Computed values

compound	symmetry	case	functional	remark	result	expt.
demicheleite-(Cl) (BiSCl)	Pnma	-4.5% uniaxial strain along [010]	PBE+D3(BJ)	-	mean electron mass 0.67 m_e	-
Si6Ge5Sn	Cm, monoclinic	-	PET-OMAD-S (machine-learned potential)	-	lowest optical phonon at the zone centre (negative if imaginary) 47.66 cm⁻¹	-
Ag4Cu3Al	Pmm2, orthorhombic	+3% biaxial strain parallel to (100), zero out-of-plane strain	r2SCAN meta-GGA	-	density of states within about 0.2 eV of the Fermi level 0.285 states/eV per atom; mean in-plane stress, positive in tension 6.585 GPa	-
LiCaIn2	F-43m, cubic	-	DFT (PBEsol)	-	density of states within about 0.2 eV of the Fermi level 0.553 states/eV per atom; mean Fermi velocity 5.768 10⁵ m/s	-
full-Heusler LiPd2Ge	-	-	DFT (PBE)	without LO-TO splitting	top optical phonon 382 cm-1	-
CuIn3	Pm-3m, cubic	-	DFT (PBEsol)	-	density of states within about 0.2 eV of the Fermi level 0.448 states/eV per atom; mean Fermi velocity 12.65 10⁵ m/s; energy relative to the C2/m structure 91.12 meV/atom	-
cubic barium zirconate	-	-	DFT (PBE)	-	lowest optical phonon at the zone centre (negative if imaginary) 86.40 cm⁻¹; mean electronic relative permittivity 4.869; long-wavelength refractive index (mean over directions) 2.207; birefringence (extraordinary less ordinary index) 0.000	electronic permittivity = 4
LFP (LiFePO4)	R-3, rhombohedral	+1.5% biaxial strain parallel to (0001)	LDA+U	not the ground state	net moment 0.00 μB/atom	unstrained LiFePO4 (orthorhombic olivine, Pnma): saturation moment per atom = 0.6286 μB (single crystal, in a saturating field, 5 K, pulsed-field magnetization)
TaVMo2Se8	P-6m2, hexagonal	-	PBE+D3(BJ)	-	density 7.292 g/cm³; mean distance to the nearest neighbour 2.533 Å; lattice constant a 3.322 Å; lattice constant c 25.16 Å; mean distance from the V site to its 6 nearest neighbours 2.487 Å	-
TiV2RuO6	R3	+1% biaxial strain in the (0001) plane, other dimensions held	MACE-MPA-0 (machine-learned potential)	-	energy relative to the unstrained cell 3.010 meV/atom; mean in-plane stress, positive in tension 4.389 GPa	-
Ba2ZrTiO6	P4/mmm, tetragonal	-	SCAN	-	theoretical band gap 2.26 eV	Ba2ZrTiO6 (alloy, Pm-3m): band gap = 3.3 eV (diffuse reflectance)
ScSnGeSbSe5	P3m1, trigonal	+2% biaxial strain parallel to (0001)	r²SCAN0	doubtful: it includes the strain energy of another functional's geometry	energy relative to the unstrained cell 16.86 meV/atom	-
antimony(III) telluride (Sb2Te3)	Pnma, orthorhombic	-	PET-MAD-S 1.6+D3(BJ) (machine-learned potential)	-	energy of formation -0.11 eV/atom	Sb2Te3 (rhombohedral, R-3m): formation enthalpy = -56.5 kJ/mol (298 K)
Rb2Cd2Cl3I3	P-4m2, tetragonal	-	DFT (PBE)	-	volume 36.7 Å³/atom	-
Zn3Al2SnO8	Cm, monoclinic	-	HSE03	-	theoretical smallest direct gap 3.386 eV	-
Al4PNS3	P-6m2, hexagonal	-	DFT (PBEsol)	-	volume 16.7 Å³/atom	-
cubic double perovskite strontium gallium tantalate	-	+2% biaxial strain parallel to (110)	DFT (PBEsol)	-	static permittivity 46.2	unstrained Sr(Ga0.5Ta0.5)O3 (alloy, cubic): static permittivity = 26.9
Pb4Zr2Sb2O13	Imm2, orthorhombic	at a pressure of 3 GPa	DFT (PBE)	-	theoretical band gap 1.53 eV	-
HfZrCl8	P2, monoclinic	-	vdW-DF-cx	-	volume 25.9 Å³/atom	-
barium zinc oxysulfide (BaZnOS)	Cmcm, orthorhombic	-	MACE-MPA-0 (machine-learned potential)	-	energy of formation -1.84 eV/atom	-
Sn3MgO4	Amm2	+1.6% biaxial strain in the (001) plane, other dimensions held	PBE0@PBE	-	theoretical smallest direct gap 3.623 eV	-
NbW2MoS8	P3m1, trigonal	-1.5% biaxial strain parallel to (0001), zero out-of-plane strain	r²SCAN+D3(BJ)	-	mean distance to the nearest neighbour 2.408 Å; shortest distance from W to its first shell of neighbours 2.402 Å; longest distance from W to its first shell of neighbours 2.402 Å	-
Al2TaPO8	P2, monoclinic	-	r²SCAN+rVV10	-	hole mass (harmonic mean over directions) 1.759 m_e	-
Pt3Fe	P4/mmm	+2.4% biaxial strain in the (001) plane	MEAM (force field)	-	volume 14.4 Å³/atom	unstrained Pt3Fe (Pm-3m): volume = 14.42 Å³/atom (diffraction)
lead selenide (PbSe)	-	2D form, uniaxial strain εyy = -0.5%, y in-plane and ⊥ shortest lattice vector	DFT-LDA	-	mean electron mass 0.11 m_e	-
CuSbZr2O6	P4/mmm, tetragonal	-	SevenNet-0 (machine-learned potential)	-	energy of formation -1.93 eV/atom	-
trigonal selenium	-	[1-100]–[0001] shear strain: +6.75%	r²SCAN+D3(BJ)	doubtful: it relaxed to a cell whose proportions differ from the given one's by over 8%	mean electron mass 0.22 m_e	-
YZn	Pm-3m, cubic	at the lattice parameters of YCu	DFT (PBEsol)	without LO-TO splitting	top optical phonon 171 cm-1	-
Sr2HfFeO6	Fm-3m, cubic	-	AM05	-	net moment 0.20 μB/atom	-
LaRu3SiSb	P-6m2	-0.8% uniaxial strain along [1-100]	DFT (PBEsol)	-	theoretical band gap 0.00 eV	-
Au2HgSi	P-6m2, hexagonal	at a pressure of 0.5 GPa	DFT-LDA	-	lattice constant a 3.754 Å; lattice constant c 18.61 Å; density 13.66 g/cm³; mean distance to the nearest neighbour 2.632 Å; mean distance from the Si site to its 6 nearest neighbours 2.574 Å	-
nickel trialuminide (NiAl3)	R-3m, rhombohedral	+0.75% biaxial strain parallel to (0001)	DFT (PBE)	-	theoretical band gap 0.00 eV	unstrained NiAl3 (Pnma): band gap = 0 eV (metallic, no gap)